C6HCl6N (Pbcm): calculated and measured properties

Volume. Calculations give 17.3 Å³/atom with r2SCAN+rVV10. In the lab it is 18.48 Å³/atom (293 K, diffraction).